hybrid DFT (HSE06) predicts that TaZrCrC$_{3}$(010) surface (Imm2) (8.9 Å thick film) has a theoretical band gap of 0.00 eV.
DFT (r2SCAN) gives the (11-20) surface of Zr2GaC (R3m) (4.9 Å film) a mean distance to the nearest neighbour of 2.295 Å, a distance between the film's outermost nuclei of 3.323 Å and a shortest distance between two atoms of 2.136 Å.
DFT-LDA gives the (11-20) surface of In3Cu2Co2Sb3 (P3m1) (8.3 Å film) (remark: doubtful: it includes the strain energy of another functional's geometry) a surface energy of 1.03 J/m2.
DFT (r2SCAN) gives La$_{2}$AsSb(11-20) surface (P6$_{3}$/mmc) (8.8 Å thick film) a mean distance to the nearest neighbour of 3.005 Å, a distance between the film's outermost nuclei of 6.687 Å and a shortest distance between two atoms of 2.939 Å.
DFT (PBEsol) gives Sn$_{2}$Ga$_{3}$PtCa$_{3}$ (P31m) a density of states within about 0.4 eV of the Fermi level of 0.380 states/eV per atom.
Experimentally, MgTiO3 (R-3) has a volume of 10.26 Å³/atom (diffraction). MACE-MPA-0 (machine-learned potential) gives orthorhombic perovskite magnesium titanate a volume of 10.1 Å³/atom.
DFT (PBEsol) gives AlRu$_{2}$Mo (P4/mmm) a lowest optical phonon at the zone centre (negative if imaginary) of 176.1 cm⁻¹.
HSE06+D3(BJ) gives a 2D sheet of VZr$_{2}$Hf$_{2}$Se$_{10}$ (C2/m) (2L) a largest spin moment on one atom of 1.212 μB.
DFT (PBEsol) gives La substituting for Ba (4-fold site) in Ba4Mg3 (I4/mmm) (1 in 20) a density of states within about 0.4 eV of the Fermi level of 1.055 states/eV per atom.
rev-vdW-DF2 predicts that a sheet of WMoO6 (Pm) (2 layers) has a cleavage energy of 0.32 J/m2.
DFT (r2SCAN) gives Fe$_{\mathrm{Mn}}$ (next to 6 Al and 6 Mn) in gamma2-Al$_{8}$Mn$_{5}$ (substituted fraction x = 1/10) a density of states within about 0.4 eV of the Fermi level of 0.488 states/eV per atom, a spin polarisation near the Fermi level of -24.33 %, a net spin moment of the cell of 27.62 μB and a largest spin moment on one atom of 3.332 μB.
DFT-LDA predicts that InZn$_{3}$Ca$_{4}$(100) surface (I4/mmm) (5.2 Å thick film) has a density of states within about 0.2 eV of the Fermi level of 0.713 states/eV per atom.
SevenNet-l3i5 (machine-learned potential) gives AgTi$_{4}$C$_{3}$ (P6$_{3}$/mmc) a formation energy of -0.76 eV/atom.
hybrid DFT (HSE06) gives a neutral Nb-on-Ta antisite (site 2 of 2) in Ta2NbV2N5 (P3m1) (40-atom cell, from the pure elements) (remark: doubtful: it includes the strain energy of another functional's geometry) a formation energy of 0.01 eV.
DFT (r2SCAN) predicts that HgMgS$_{2}$(100) surface (Pna2$_{1}$) (3.5 Å thick film) has a surface energy of 0.33 J/m2.
DFT (PBEsol) predicts that Zn$_{6}$Mg$_{2}$Cs$_{2}$As$_{5}$P (Fmm2) has a volume of 23.0 Å³/atom.
hybrid DFT (HSE06) gives Ag$_{3}$SF$_{2}$(010) surface (Immm) (4.9 Å thick film) (remark: doubtful: it includes the strain energy of another functional's geometry) a surface energy of 0.24 J/m2.
AM05 gives CaSr$_{2}$(110) surface (I4/mmm) (11.6 Å thick film) a density of states within about 0.2 eV of the Fermi level of 1.256 states/eV per atom.
r2SCAN+rVV10 gives a vanadium substitutional on tantalum (site 2 of 2) in WNbTa$_{2}$S$_{8}$ (P3m1) (substituted fraction x = 1/6) (remark: doubtful: it includes the strain energy of another functional's geometry) a substitution energy of 0.19 eV.
DFT (r2SCAN) predicts that neutral v$_{\mathrm{Ge}}$ in a sheet of PdGeSe$_{4}$ (36-site supercell) has a theoretical widest gap near the Fermi level of 0.224 eV and a theoretical gap between filled and empty levels of 0.224 eV.
DFT (PBEsol) gives In$_{\mathrm{Sn}}$ (site 3 of 3) in Sn$_{6}$Mn$_{6}$Sc (P6/mmm) (substituted fraction x = 1/18) a lattice constant a of 5.330 Å, a lattice constant c of 8.798 Å, a mean distance from the doped site to its 14 nearest neighbours of 3.072 Å and a change in volume per atom of 0.146 %.
r2SCAN-L predicts that Mo$_{2}$Nb$_{3}$HfN$_{6}$ (P3m1) has a density of states within about 0.4 eV of the Fermi level of 0.403 states/eV per atom.
rMS-RPBEl predicts that La substituting for V in A15 V3Au (Pm-3n) (1 in 24) (remark: doubtful: it includes the strain energy of another functional's geometry) has a substitution energy of 2.61 eV.
HSE06+D3(BJ) predicts that a neutral S vacancy (site 1 of 3) in CaBiBS4 (P-1) (28-atom cell, from the pure elements) (remark: doubtful: it includes the strain energy of another functional's geometry) has a formation energy of 3.68 eV.
DFT (r2SCAN) gives InLu$_{3}$S$_{6}$ (R-3) a volume of 23.9 Å³/atom.
DFT (r2SCAN) predicts that Sr$_{\mathrm{La}}$ in Bi$_{5}$HfLa$_{3}$ (P6$_{3}$/mcm) (substituted fraction x = 1/12) has a lattice constant a of 9.865 Å, a lattice constant c of 6.586 Å, a mean distance from the doped site to its 9 nearest neighbours of 3.500 Å and a change in volume per atom of 0.315 %.
DFT (PBEsol) gives neutral v$_{\mathrm{Co}}$ (14-fold site) in Al$_{2}$Co$_{3}$Fe (P4/mmm) (24-site supercell) a density of states within about 0.4 eV of the Fermi level of 0.479 states/eV per atom, a spin polarisation near the Fermi level of -8.66 %, a net spin moment of the cell of 17.8 μB and a largest spin moment on one atom of 2.783 μB.
DFT (PBEsol) gives neutral antisite Pd on the U sublattice in UPd₂Al₃ (P6/mmm, No. 191) (36-atom cell) (remark: not the ground state) a mean outward shift of the defect site's first shell of neighbours of -0.023 Å and a largest shift of a host atom of 0.119 Å.
HSE12s gives the (10-10) surface of Ti6In2N (P-3m1) (5.1 Å film) a theoretical band gap of 0.00 eV.
rev-vdW-DF2 gives BiPd$_{4}$Pt$_{4}$(100) surface (I4/mmm) (16.9 Å thick film) a density of states within about 0.2 eV of the Fermi level of 1.183 states/eV per atom.
GW (G0W0@r2SCAN) predicts that Be2SnSiAs4 (I-4) has a theoretical widest gap near the Fermi level of 1.379 eV and a theoretical gap between filled and empty levels of 1.379 eV.
hybrid DFT (HSE06) predicts that FeMn$_{2}$(100) surface (C2/m) (4.3 Å thick film) has a theoretical band gap of 0.00 eV.